First-principles data

B1 aluminium nitride, under biaxial strain of -3% in the (110) plane; DFT-PBE; calculated lowest direct bandgap 5.763 eV [experimental value: AlN (F-43m): smallest direct gap 5.93 eV (film, spectroscopic ellipsometry)]